First-principles data

ScZrRuIr in F-43m was studied in PBEsol, where its cell volume per atom equals 16.6 Å3/atom. Within HSE06, Ta4N3 in Fmmm is found to have a cell volume per atom of 11.7 Å3/atom. ZrSn2TeSSe4 in Cm was studied in rev-vdW-DF2, where its cell volume per atom equals 26.8 Å3/atom. BiAlS2 in P2/c was studied in PET-OMat-S (machine-learned potential), where its cell volume per atom equals 22.4 Å3/atom. Within PET-OMat-S (machine-learned potential), Au6Cu2Ti3Zr in I4mm is found to have a cell volume per atom of 16.8 Å3/atom. Co2TaTi in P4/mmm was studied in EAM (force field), where its cell volume per atom equals 14.0 Å3/atom. Fe6SiSnGe in P-6 was studied in WC, where its cell volume per atom equals 12.7 Å3/atom. Sc3YCNS2 in C2/m was studied in PET-OMat-S (machine-learned potential), where its cell volume per atom equals 15.8 Å3/atom. Within PET-OMAD-S (machine-learned potential), MgZrRh in P4/nmm is found to have a cell volume per atom of 17.8 Å3/atom. Within r2SCAN, BaO3 in Aea2 is found to have a cell volume per atom of 16.8 Å3/atom. Zn5SeTe4 in I-4m2 was studied in r2SCAN, where its cell volume per atom equals 27.3 Å3/atom. NiCo3Fe4 in Pmmm was studied in MEAM (force field), where its cell volume per atom equals 11.6 Å3/atom. Mn3NbTi2 in P4/mmm was studied in r2SCAN, where its cell volume per atom equals 13.4 Å3/atom. WNbSi2C4 in P3m1 was studied in r2SCAN, where its cell volume per atom equals 11.8 Å3/atom. Cr3W2 in C2/m was studied in PBEsol, where its cell volume per atom equals 13.1 Å3/atom. Au2Ba3Ge4 in C2/m was studied in r2SCAN, where its cell volume per atom equals 28.2 Å3/atom. ReO3-type calcium hexafluorozirconate was studied in r2SCAN, where its cell volume per atom equals 19.4 Å3/atom. Within SevenNet-0 (machine-learned potential), Zr3Te in P4/mmm is found to have a cell volume per atom of 22.5 Å3/atom. GaAlBaSe4 in Ama2 was studied in r2SCAN, where its cell volume per atom equals 29.3 Å3/atom. Within SOGGA11, Sc2PSb in C2/m is found to have a cell volume per atom of 22.6 Å3/atom. Within r2SCAN, Cu3Ca in R-3m is found to have a cell volume per atom of 18.1 Å3/atom. Within r2SCAN+D3(BJ), HfSeTe in Cm is found to have a cell volume per atom of 28.4 Å3/atom. Within PET-OMat-S (machine-learned potential), MgZn2-type Ru2Y is found to have a cell volume per atom of 17.8 Å3/atom. Within PET-MAD-S 1.6 (machine-learned potential), Y5AgSeS3 in Cm is found to have a cell volume per atom of 22.8 Å3/atom. Within HSE06, Ba4SO3 in Cmce is found to have a cell volume per atom of 23.8 Å3/atom. Ca2BaP2 in P-3m1 was studied in r2SCAN, where its cell volume per atom equals 31.0 Å3/atom. Sr5TaSb3O15 in P3m1 was studied in r2SCAN, where its cell volume per atom equals 13.4 Å3/atom. In the lab, Ga3CuLa (I4mm) shows a volume of 19.17 Å³/atom (293 K, diffraction). Ga3CuLa in Fmm2 was studied in r2SCAN, where its cell volume per atom equals 19.1 Å3/atom. Al2NiSr in R3m was studied in PET-OMat-S (machine-learned potential), where its cell volume per atom equals 22.3 Å3/atom. In the lab, K2O (Fm-3m) shows a volume of 22.22 Å³/atom (diffraction). potassium oxide (K2O) in P4_2/mnm was studied in PBEsol, where its cell volume per atom equals 25.4 Å3/atom. Within SevenNet-l3i5 (machine-learned potential), Al7NiCo4Pt2 in Pm is found to have a cell volume per atom of 12.6 Å3/atom. Within PBEsol, Au6Ag2In in C2/m is found to have a cell volume per atom of 17.3 Å3/atom.